tetragonal Mn2Sb in P4/nmm, +1.5% uniaxial strain along [001] | PBEsol | density of states within about 0.4 eV of the Fermi level: 0.879 states/eV per atom | largest spin moment on one atom: 3.252 μB [measured: unstrained Mn2Sb (Cu2Sb type, P4/nmm): ordered moment 2.1 μB (for Mn, Mn1 site, antiparallel to Mn2)]
TaVS5 in Pm | PBE | density of states within about 0.2 eV of the Fermi level: 0.621 states/eV per atom | spin polarisation near the Fermi level: 27.91 % | largest spin moment on one atom: 0.341 μB
V4Ir7Si2 in Pbam | PBE | volume: 14.1 Å³/atom
NaLaZr2O6 in Fm-3m | r2SCAN | volume: 14.0 Å³/atom
ordered Sb2Se0.5Te2.5 in P1, +3% (100) biaxial strain | PBE+D3(BJ) (remark: doubtful: it relaxed to a cell whose proportions differ from the given one's by over 8%) | energy relative to the unstrained cell: 11.31 meV/atom | mean in-plane stress, positive in tension: 1.833 GPa
PbTi2SnO6 in P4/mmm, at 1.5 GPa | r2SCAN (remark: doubtful) | electron effective mass: 0.70 m_e
hexagonal Na3Bi in P63/mmc | PET-MAD-S 1.6 (machine-learned potential) | formation energy: -0.41 eV/atom [measured: formation enthalpy -190.5 kJ/mol]
TaRhCo2 in P4/mmm | PBEsol | lowest optical phonon at the zone centre (negative if imaginary): 138.9 cm⁻¹
K2Mn8O17 in C2/m | PBE+U | magnetic moment: 0.89 μB/atom
3R-copper indium oxide, biaxially strained by +2% in the (0001) plane, cell otherwise fixed | PBE | mean distance to the nearest neighbour: 1.954 Å | shortest distance from In to its first shell of neighbours: 2.235 Å | longest distance from In to its first shell of neighbours: 2.235 Å
ordered Cd0.25Zn0.75O in Pm, under uniaxial strain of +2% in the [010] direction | PBEsol | calculated band gap: 0.25 eV [measured: Cd0.25Zn0.75O (alloy, P63mc): band gap 2.46 eV (film, near-band-edge luminescence)]
W2MoO9 in Cmmm, +1.6% (001) biaxial strain | PBEsol (remark: doubtful: the gap is so narrow that the bands may be inverted) | hole mass (harmonic mean over directions): 1.885 m_e
In2PAs in P-4m2 | GW (G₀W₀@PBE) | calculated band gap: 0.60 eV
ordered Zr0.5Ti0.5OS in Cmmm | MACE-MPA-0 (machine-learned potential) | volume: 16.0 Å³/atom
LaVS4 in P2/m, constrained to the LaVSe4 lattice | r2SCAN+D3(BJ)-ATM | density of states within about 0.2 eV of the Fermi level: 0.084 states/eV per atom | spin polarisation near the Fermi level: 97.32 % | largest spin moment on one atom: 1.688 μB
ordered Ge0.4Si0.6 in Cm, -2% (010) biaxial strain | CHGNet 0.3.0 (machine-learned potential) | volume: 21.4 Å³/atom
KZn2Ga in F-43m | PET-MAD-S 1.6 (machine-learned potential) | formation energy: 0.29 eV/atom
Na4Co3O6 in Cm | r2SCAN | magnetic moment: 0.54 μB/atom
chromium disilicide (CrSi2) in P6422, under uniaxial strain of -2.4% in the [0001] direction | r2SCAN (remark: without LO-TO splitting) | highest zone-center phonon: 512 cm-1 [measured: unstrained CrSi2 (P6422): highest zone-centre phonon 456 cm⁻¹ (single crystal, 295 K, circularly polarised Raman)]
HfV3Se8 in P1 | MACE-MPA-0 (machine-learned potential) | lowest optical phonon at the zone centre (negative if imaginary): 53.10 cm⁻¹
ordered Sn1.5Ge0.5C in Imm2 | r2SCAN+rVV10 (remark: doubtful: it includes the strain energy of another functional's geometry) | formation energy: 0.62 eV/atom
rocksalt zinc monosulfide in Fm-3m | PET-OMAD-S (machine-learned potential) | longitudinal speed of sound in a polycrystal: 5.469 km/s | transverse speed of sound in a polycrystal: 3.091 km/s | elastic Debye temperature: 408.0 K [measured: ZnS (F-43m): transverse speed of sound 2.776 km/s (295 K, Voigt-Reuss-Hill average of measured elastic constants); ZnS (sphalerite, F-43m): longitudinal speed of sound 5.31 km/s (mean value for mineral); ZnS (zincblende, F-43m): Debye temperature 339 K (calorimetric, low-temperature limit)]
Li2GeTeO6 in R3, constrained to the Li2ZrTeO6 lattice | PBE (remark: without LO-TO splitting) | highest zone-center phonon: 618 cm-1
Li2SbNbO6 in R-3 | MACE-MPA-0+D3(BJ) (machine-learned potential) | bulk modulus: 142 GPa
GaAl2N3 in Cm, Cm ordered phase, 50% dissimilar pairs | PBEsol | volume: 10.8 Å³/atom
ZrNi6Ge6 in P6/mmm | PBE | lattice constant a: 5.111 Å | lattice constant c: 7.828 Å
ScCu2GaO4 in P-3m1 | MACE-MPA-0 (machine-learned potential) | volume: 12.4 Å³/atom
MnBi2S4, sheet | PBE | largest spin moment on one atom: 4.313 μB
CdHgTe2 in P3m1 | PET-MAD-S 1.6 (machine-learned potential) (remark: without LO-TO splitting) | highest zone-center phonon: 142 cm-1
ScAl3O6 in R3 | r2SCAN | lowest optical phonon at the zone centre (negative if imaginary): 246.2 cm⁻¹
RuCo2Si6 in P-3m1 | MACE-MPA-0 (machine-learned potential) | volume: 13.7 Å³/atom
B2NP in P3m1 | PBE | electron effective mass: 0.42 m_e